1. Nd2CdO2Se2 in P42/nmc: DFT-r2SCAN (remark: 4f levels left out) calculated Kane energy of the transition across the least direct gap 4.30 eV
2. Sc3TlO in Pm-3m: the Boltzmann equation for a metal (r²SCAN, scaled by Ziman's formula, with PBEsol's spin-orbit correction) phonon-limited resistivity at 77 K by Ziman's formula 3.75 μΩ cm
3. NbWSe4 in P-6m2, (0001) surface: r²SCAN+rVV10 surface energy 0.2 J/m²
4. hexagonal chromium platinum aluminum germanide (Cr2Pt2AlGe) in P-6m2, #187: DFT-r2SCAN volume 15 Å³ per atom
5. In5Te in P-1, no spin: r²SCAN+rVV10 density 7.03 g/cm³, cohesive energy 2.73 eV/atom, states at Fermi level 0.352 per eV per atom
6. monoclinic zinc aluminum sulfide (Zn3Al2S6) in Cm, #8: r²SCAN with the gap of HSE06, with independent particles highest principal refractive index at 1550 nm 2.23
7. tetragonal ThCr2Si2C in P4/mmm, #123: DFT-r2SCAN volume 15 Å³ per atom
8. SrAl3Si in I4mm: DFT-r2SCAN resistivity at 300 K of a square wire 8 nm wide in r2SCAN, with any correction for spin-orbit coupling 26.1 μΩ cm, Drude lifetime of the electrons at 300 K in r2SCAN, with any correction for spin-orbit coupling 8.8 fs, phonon-limited resistivity at 77 K by Ziman's formula in r2SCAN, with any correction for spin-orbit coupling 3.02 μΩ cm, plasma energy in r2SCAN, with any correction for spin-orbit coupling 5.16 eV, rise of the phonon-limited resistivity with temperature at 300 K 0.375 % per K, ratio of the highest to the lowest resistivity by direction in r2SCAN, with any correction for spin-orbit coupling 3.76
9. triclinic HgC4F6 in P-1, #2: DFT-HSE06 calculated least direct gap 5.24 eV
10. hexagonal thallium tantalum oxide (Tl3TaO4) in P6_3, #173, (10-10)-oriented surface: DFT-r2SCAN ionization potential 5.7 eV
11. monoclinic ordered In0.5Ga0.5AlO3 in C2/c, #15: PBEsol, with the gap widened to HSE06's electronic permittivity with the gap widened to HSE06's 3.3, static permittivity with the gap widened to HSE06's 10.2
12. rhombohedral ordered Ga0.5Al0.5Sb in R3m, #160: r²SCAN with independent particles and HSE06's gap, where absorption reaches 1 per μm photon energy at which absorption reaches 1 per μm 1.09 eV
13. SrV2O5 in Pmmn, transition: Néel: r²SCAN+U fit to orders mean-field Néel temperature by the fit to orders 106 K, Curie-Weiss temperature by the fit to orders -26 K, magnon bandwidth by the fit to orders 77 meV, magnon speed by the fit to orders 18.8 km/s
14. Hg2ZnS3 in Cc: DFT-HSE06 calculated least direct gap 1.16 eV, density 6.57 g/cm³, energy above competing phases 9 meV/atom
15. orthorhombic yttrium indium nitride (Y7In3N2) in Cmmm, #65: Boltzmann equation in r²SCAN share of the lattice thermal conductivity that is tunnelling between modes at 300 K by the Boltzmann equation in r2SCAN 2.78 %, mean width of the phonons, as a share of their frequency, in r2SCAN at 300 K 0.8 %
16. orthorhombic strontium nickel phosphide (SrNi2P4) in Fddd, #70: Meep, on r²SCAN wire-grid extinction ratio at 193 nm 25.5 dB, wire-grid transmittance at 193 nm 28 %
17. rhombohedral barium chromium sulfide (Ba3Cr2S6) in R-3c, #167, temperature: 300, mass of: Ba, mass: 45.0: Boltzmann equation in r²SCAN, with Ba's mass set to 45 (remark: without scattering by spins) mean lattice thermal conductivity at 300 K by the Boltzmann equation in r2SCAN, with one element's mass changed 2.62 W/(m K), lattice thermal conductivity in its best direction at 300 K by the Boltzmann equation in r2SCAN, with one element's mass changed 3.21 W/(m K), lattice thermal conductivity in its worst direction at 300 K by the Boltzmann equation in r2SCAN, with one element's mass changed 2.33 W/(m K), ratio of the best direction's lattice thermal conductivity to the worst's at 300 K by the Boltzmann equation in r2SCAN, with one element's mass changed 1.38, mean lattice thermal conductivity with one isotope of each element at 300 K by the Boltzmann equation in r2SCAN, with one element's mass changed 2.64 W/(m K), lattice thermal conductivity along a at 300 K by the Boltzmann equation in r2SCAN, with one element's mass changed 2.33 W/(m K)
18. tetragonal intermetallic ScMn4Al8 in I4/mmm, #139: DFT-r2SCAN volume 15 Å³ per atom [lab value: volume = 14.99 Å³/atom (diffraction)]
19. Sc2TeS2 in Immm: Boltzmann equation in r²SCAN+rVV10 share of the lattice thermal conductivity that is tunnelling between modes at 300 K by the Boltzmann equation in r2SCAN 2.34 %, ratio of the lattice thermal conductivity in r2SCAN with dispersion forces at 300 K in the best direction to that in the worst 1.72, lattice thermal conductivity in r2SCAN with dispersion forces at 300 K in the worst direction 4.66 W/(m K), mean width of the phonons, as a share of their frequency, in r2SCAN with dispersion forces at 300 K 3.3 %, mean lattice thermal conductivity at 300 K by the Boltzmann equation in r2SCAN 6.68 W/(m K)
20. Zr2SnC MAX phase: DFT-r2SCAN plasma energy in r2SCAN 4.94 eV, resistivity at 300 K of a square wire 8 nm wide in r2SCAN 25.7 μΩ cm, phonon-limited resistivity at 77 K by Ziman's formula in r2SCAN 2.54 μΩ cm, Drude lifetime of the electrons at 300 K in r2SCAN 11.7 fs, rise of the phonon-limited resistivity with temperature at 300 K in r2SCAN 0.385 % per K, ratio of the highest to the lowest resistivity by direction in r2SCAN 2.10
21. triclinic silver chromium oxide (Ag2Cr2O7) in P-1, #2: DFT-HSE06 calculated band gap 2.5 eV
22. PdPt4Sb2 in P4/mmm: r²SCAN+rVV10, from the Fermi surface mean plasma frequency 5.03 eV
23. trigonal LuSnSbO6 in P312, #149, (11-22)-oriented surface: DFT-r2SCAN surface energy 1.4 J/m²
24. rhombohedral Hf2AsTe2 in R-3m, #166: DFT-PBEsol energy of formation -0.9 eV per atom
25. chalcopyrite AgGaTe2: G0W0 from r²SCAN, before the exciton calculated band gap by G0W0, before the exciton 1.23 eV
26. monoclinic zirconium nitride (Zr4N5) in C2/m, #12: DFT-r2SCAN phonon-limited resistivity at 300 K along the best direction in r2SCAN 50.91 μΩ cm
27. orthorhombic CaCd2Se2S in Cmc2_1, #36: r²SCAN+rVV10 net moment 0.0 μB per atom
28. orthorhombic scandium zirconium nitride (Sc2ZrN2) in Immm, #71: DFT-PBEsol phonon-limited resistivity at 300 K along the best direction 15.26 μΩ cm, ratio of the highest to the lowest resistivity by direction 2.06, phonon-limited resistivity at 77 K by Ziman's formula 1.38 μΩ cm, rise of the phonon-limited resistivity with temperature at 300 K 0.455 % per K, Drude lifetime of the electrons at 300 K 14.2 fs, plasma energy in PBEsol 4.19 eV
29. orthorhombic SnWO4: DFT-HSE06 net moment 0.0 μB per atom
30. monoclinic Gd2O3: DFT-r2SCAN (remark: without scattering by spins) lattice thermal conductivity along a at 300 K by the Boltzmann equation in r2SCAN 3.03 W/(m K), lattice thermal conductivity along b at 300 K by the Boltzmann equation in r2SCAN 3.20 W/(m K), lattice thermal conductivity along c at 300 K by the Boltzmann equation in r2SCAN 2.44 W/(m K), mean lattice thermal conductivity with one isotope of each element at 300 K by the Boltzmann equation in r2SCAN 2.90 W/(m K), lattice thermal conductivity in its best direction at 300 K by the Boltzmann equation in r2SCAN 3.20 W/(m K) [lab value: Gd2O3 (Ia-3): thermal conductivity = 0.1 W/(cm K)]
31. orthorhombic cesium strontium bromide (CsSrBr3) in Pnma, #62, carriers: electrons: PBEsol, with HSE06's band energies electron mobility from full matrix elements, along the best axis 26 cm²/(V s), weighted electron mobility, the mobility times the density-of-states mass to the power 3/2 5 cm²/(V s), momentum relaxation time of electrons 5 fs, size of the Seebeck coefficient with 10¹⁸ electrons per cm³, by that model 370 μV/K, acoustic phonons' share of the electrons' resistance, to the nearest 5% 0.00 %, electrons' density-of-states mass on HSE06's bands 0.35 mₑ
32. chalcopyrite AgGaS2: DFT-r2SCAN (remark: without LO-TO splitting) top optical phonon 358 cm⁻¹ [lab value: highest zone-centre phonon = 368.3 cm⁻¹ (E(TO) mode)]